Task: estimate the r2SCANh result for ordered In₀.₅Al₀.₅P in I4̄2d.
Answer: E_f -0.59 eV atom⁻¹

Experimentally, BiSCl (Pnma) has a band gap of 1.89 eV (experimental value quoted from Springer Materials).
Task: estimate the r2SCANh result for demicheleite-(Cl) (BiSCl).
Answer: theoretical VBM–CBM gap 2.80 eV

Experiment gives CsYHgSe3 (Cmcm) a volume of 30.65 Å³/atom (153 K, diffraction).
Task: estimate the r2SCANh result for CsYHgSe₃ in Cmcm.
Answer: cell volume per atom 31.9 Å³/atom

Measurements on CeN (Fm-3m) find a = 5.01 Å (NaCl type, structure type probable).
Task: estimate the BLYP result for NaCl-type CeN.
Answer: unit cell dimension a 5.147 angstrom